DFT results

r2SCANh run on BaNb2O6 (C2/m) finished: theoretical smallest direct band-gap energy Eg,dir = 4.96 eV, theoretical density = 4.96 g/cm3, energy above the convex hull of competing phases = 36 meV per atom [measured: BaNb2O6 (C2221): band gap = 3.84 eV (powder, diffuse reflectance); BaNb2O6 (orthorhombic): density = 5.44 g/cm³ (298 K)]
r2SCAN run on ScRhTe (P63mc), (11-20)-oriented surface finished: E_vac − E_VBM = 3.72 eV
r2SCAN run on Cs3Zn3As2P (Cmcm), (112)-oriented surface finished: surface energy per unit area = 0.35 J m⁻²
r2SCAN run on Ca4In2Te5 (P-3m1) finished: theoretical density = 4.64 g/cm3, energy above the convex hull of competing phases = 45 meV per atom, cohesive energy (E_coh) = 3.67 eV per atom